## tetragonal NaZnP [P4/nmm], -3% strain applied along the [001] axis
PBEsol results
a: 4.033 Å
c lattice constant: 6.641 Å
ρ: 3.670 g/cm^3
nearest-neighbor distance averaged over all atoms: 2.599 Å
shortest P–neighbor distance in the first coordination shell: 2.469 Å
distance from phosphorus to the furthest atom in its first coordination sphere: 2.469 Å
experimental value: unstrained NaZnP (P4/nmm): a = 4.066 Å

## hexagonal Mn2AlP3 [P-6m2], under 9 GPa
PBEsol results
a: 3.530 Å
c lattice constant: 6.994 Å
ρ: 5.055 g/cm^3
nearest-neighbor distance averaged over all atoms: 2.270 Å
average P-site bond length (first coordination sphere): 2.521 Å

## tetragonal LaLuAl2O6 [I-42m]
PBE results
a: 5.288 Å
c lattice constant: 7.544 Å
ρ: 7.303 g/cm^3
nearest-neighbor distance averaged over all atoms: 1.999 Å
shortest La–neighbor distance in the first coordination shell: 2.483 Å
distance from lanthanum to the furthest atom in its first coordination sphere: 2.887 Å

## In3Al5P8 [Cm]
PBEsol results
a: 26.03 Å
b-axis lattice constant: 3.974 Å
c lattice constant: 6.876 Å
ρ: 3.408 g/cm^3
nearest-neighbor distance averaged over all atoms: 2.394 Å
∠(a, c) of the conventional cell: 95.02 deg

## orthorhombic ordered Ga0.5Al0.5As [Pmn21]
r2SCAN results
a: 4.013 Å
b-axis lattice constant: 8.028 Å
c lattice constant: 5.667 Å
ρ: 4.485 g/cm^3
nearest-neighbor distance averaged over all atoms: 2.454 Å

## Pd [Fm-3m], -0.5% uniaxial strain along [111]
PBEsol results
a: 3.875 Å
ρ: 12.15 g/cm^3
nearest-neighbor distance averaged over all atoms: 2.734 Å
shortest Pd–neighbor distance in the first coordination shell: 2.734 Å
distance from palladium to the furthest atom in its first coordination sphere: 2.746 Å
mean transverse strain ε_trans: 0.171 %
experimental value: unstrained Pd (Fm-3m): density = 12 g/cm³ (at STP); unstrained Pd (fcc, Fm-3m): a = 3.89 Å (298 K)

## AlB2N3 [P-6m2], at 2 GPa
PBE+D3(BJ) results
a: 2.683 Å
ρ: 2.548 g/cm^3
nearest-neighbor distance averaged over all atoms: 1.591 Å
shortest N–neighbor distance in the first coordination shell: 1.549 Å
distance from nitrogen to the furthest atom in its first coordination sphere: 1.675 Å

## PbBi2Te4, nanosheet
r2SCAN results
a: 4.458 Å
nearest-neighbor distance averaged over all atoms: 3.142 Å
thickness between the outermost atoms: 11.36 Å

## PtZnAl4 [I422], +0.8% uniaxial strain along [001]
LDA results
a: 6.112 Å
c lattice constant: 5.007 Å
ρ: 6.542 g/cm^3
nearest-neighbor distance averaged over all atoms: 2.590 Å
shortest Zn–neighbor distance in the first coordination shell: 2.503 Å
distance from zinc to the furthest atom in its first coordination sphere: 2.633 Å

## monoclinic ordered In1.5Al0.5O3 [Cm], under 4 GPa
PBE results
a: 12.96 Å
b-axis lattice constant: 3.289 Å
c lattice constant: 6.057 Å
ρ: 6.053 g/cm^3
nearest-neighbor distance averaged over all atoms: 1.967 Å
average In-site bond length (first coordination sphere): 2.164 Å

## orthorhombic ZrNiSi2 [Pmn21], (010) in-plane biaxial strain of -1%
PBEsol results
a: 3.807 Å
b-axis lattice constant: 5.700 Å
c lattice constant: 5.128 Å
ρ: 6.151 g/cm^3
nearest-neighbor distance averaged over all atoms: 2.432 Å
shortest Ni–neighbor distance in the first coordination shell: 2.339 Å

## orthorhombic TiIrO4 [Cmmm]
PBE results
a: 6.473 Å
b-axis lattice constant: 6.519 Å
c lattice constant: 3.086 Å
ρ: 7.755 g/cm^3
nearest-neighbor distance averaged over all atoms: 1.988 Å
shortest O–neighbor distance in the first coordination shell: 1.986 Å

## monoclinic ordered MoS0.25Se1.25Te0.5 [Pm], -0.75% strain applied along the [010] axis
PBE+D3(BJ) results
a: 5.742 Å
b-axis lattice constant: 3.286 Å
c lattice constant: 12.89 Å
ρ: 7.278 g/cm^3
nearest-neighbor distance averaged over all atoms: 2.525 Å
shortest Se–neighbor distance in the first coordination shell: 2.524 Å

## willemite-II trisilicon tetranitride
PBEsol results
a: 6.457 Å
ρ: 3.461 g/cm^3
nearest-neighbor distance averaged over all atoms: 1.748 Å
shortest N–neighbor distance in the first coordination shell: 1.748 Å
distance from nitrogen to the furthest atom in its first coordination sphere: 1.748 Å
experimental value: Si3N4 (phase not stated): density = 3.184 g/cm³

## orthorhombic AlB3N4 [Imm2], under 1 GPa
PBE+D3(BJ) results
a: 2.637 Å
b-axis lattice constant: 12.33 Å
c lattice constant: 4.706 Å
ρ: 2.505 g/cm^3
nearest-neighbor distance averaged over all atoms: 1.499 Å
shortest B–neighbor distance in the first coordination shell: 1.365 Å

## orthorhombic ordered Zr0.5Ti0.5Si [Pmn21], (010) in-plane biaxial strain of -0.8%
PBE results
a: 3.697 Å
b-axis lattice constant: 6.818 Å
c lattice constant: 5.142 Å
ρ: 5.003 g/cm^3
nearest-neighbor distance averaged over all atoms: 2.532 Å
shortest Zr–neighbor distance in the first coordination shell: 2.688 Å

## monoclinic ordered MoS0.25Se1.75 [Pm], (001) in-plane biaxial strain of -0.75%
rev-vdW-DF2 results
a: 5.645 Å
b-axis lattice constant: 3.261 Å
c lattice constant: 13.00 Å
ρ: 6.721 g/cm^3
nearest-neighbor distance averaged over all atoms: 2.502 Å
shortest Se–neighbor distance in the first coordination shell: 2.530 Å

## HgAs2O6 [P-31m]
PBEsol results
a: 4.907 Å
c lattice constant: 5.009 Å
ρ: 7.097 g/cm^3
nearest-neighbor distance averaged over all atoms: 1.911 Å
experimental value: a = 4.84, c = 4.98 Å (PbSb2O6 type)

## monoclinic Bi4AsO4Br [C2/m]
PBE results
a: 12.94 Å
b-axis lattice constant: 3.937 Å
c lattice constant: 8.146 Å
ρ: 8.701 g/cm^3
nearest-neighbor distance averaged over all atoms: 2.453 Å
∠(a, c) of the conventional cell: 104.1 deg

## trigonal Ga2AlN2P [P3m1], (0001) in-plane biaxial strain of -0.75%
PBE results
a: 3.373 Å
c lattice constant: 16.97 Å
ρ: 4.476 g/cm^3
nearest-neighbor distance averaged over all atoms: 2.021 Å
shortest Al–neighbor distance in the first coordination shell: 1.908 Å
distance from aluminum to the furthest atom in its first coordination sphere: 2.009 Å

## elemental silicon-II, +1.5% strain applied along the [110] axis
PBEsol results
a: 4.803 Å
c lattice constant: 2.625 Å
ρ: 3.082 g/cm^3
nearest-neighbor distance averaged over all atoms: 2.489 Å
shortest Si–neighbor distance in the first coordination shell: 2.489 Å
distance from silicon to the furthest atom in its first coordination sphere: 2.625 Å
experimental value: unstrained Si (Fd-3m): density = 2329 kg/m³ (293 K)

## Li2TaNbO6 [R-3], +2% biaxial strain in the (0001) plane
PBEsol results
a: 5.269 Å
c lattice constant: 13.53 Å
ρ: 5.875 g/cm^3
nearest-neighbor distance averaged over all atoms: 1.999 Å
shortest Li–neighbor distance in the first coordination shell: 2.051 Å
distance from lithium to the furthest atom in its first coordination sphere: 2.051 Å

## ordered MoSe1.5Te0.5, nanosheet
PBE results
a: 3.379 Å
b-axis lattice constant: 5.841 Å
nearest-neighbor distance averaged over all atoms: 2.574 Å
thickness between the outermost atoms: 3.553 Å

## L10 PtFe [P4/mmm]
PBEsol results
a: 3.183 Å
c lattice constant: 2.701 Å
ρ: 15.23 g/cm^3
nearest-neighbor distance averaged over all atoms: 2.625 Å
experimental value: a = 2.72, c = 3.72 Å (tetragonal, primitive tetragonal cell, X-ray powder diffraction); PtFe (tetraferroplatinum, tetragonal, P4/mmm): density = 15.16 g/cm³

## tetragonal Ho4DyMn2Sb [I4/mcm]
PBE results
a: 7.702 Å
c lattice constant: 13.54 Å

## Hf5N5O2 [C2/m]
r2SCAN results
a: 10.35 Å
b-axis lattice constant: 3.051 Å
c lattice constant: 9.062 Å
ρ: 11.98 g/cm^3
nearest-neighbor distance averaged over all atoms: 2.160 Å
∠(a, c) of the conventional cell: 105.5 deg

## ThCr2Si2-type SrPd2Sb2
PBEsol results
a: 4.614 Å
c lattice constant: 10.89 Å
ρ: 7.796 g/cm^3
nearest-neighbor distance averaged over all atoms: 2.826 Å
shortest Sr–neighbor distance in the first coordination shell: 3.565 Å
distance from strontium to the furthest atom in its first coordination sphere: 4.007 Å
experimental value: a = 4.588, c = 10.737 Å (high-temperature form, ThCr2Si2 type)

## hexagonal Er3Y7FeIn3 [P63/mmc]
PBE results
a: 9.694 Å
c lattice constant: 9.666 Å

## tetragonal Cu2ZnGeTe4 [I-4], (001) in-plane biaxial strain of -0.8%
r2SCAN results
a: 5.974 Å
c lattice constant: 12.10 Å
ρ: 5.966 g/cm^3
nearest-neighbor distance averaged over all atoms: 2.574 Å
shortest Zn–neighbor distance in the first coordination shell: 2.632 Å
distance from zinc to the furthest atom in its first coordination sphere: 2.632 Å
experimental value: unstrained Cu2ZnGeTe4 (stannite, I-42m): density = 6.067 g/cm³ (300 K, X-ray)

## ordered SnS1.25Se0.75, nanosheet
PBEsol results
a: 3.703 Å
b-axis lattice constant: 12.79 Å
nearest-neighbor distance averaged over all atoms: 2.600 Å
thickness between the outermost atoms: 3.379 Å
shortest Sn–neighbor distance in the first coordination shell: 2.561 Å
distance from tin to the furthest atom in its first coordination sphere: 2.699 Å

## monoclinic SrBiO3 [P21/c], (001) in-plane biaxial strain of +3%
r2SCAN results
a: 6.136 Å
b-axis lattice constant: 6.324 Å
c lattice constant: 10.39 Å
ρ: 7.075 g/cm^3
nearest-neighbor distance averaged over all atoms: 2.247 Å
shortest Bi–neighbor distance in the first coordination shell: 2.116 Å
experimental value: SrBiO3 (P21/c): a = 5.948 Å (diffraction refinement in P21/n, on the paper's own axes)

## orthorhombic Cd4PTe2Br [Pmm2]
PBE results
a: 4.557 Å
b-axis lattice constant: 9.356 Å
c lattice constant: 6.391 Å
ρ: 4.971 g/cm^3
nearest-neighbor distance averaged over all atoms: 2.657 Å
shortest Te–neighbor distance in the first coordination shell: 2.779 Å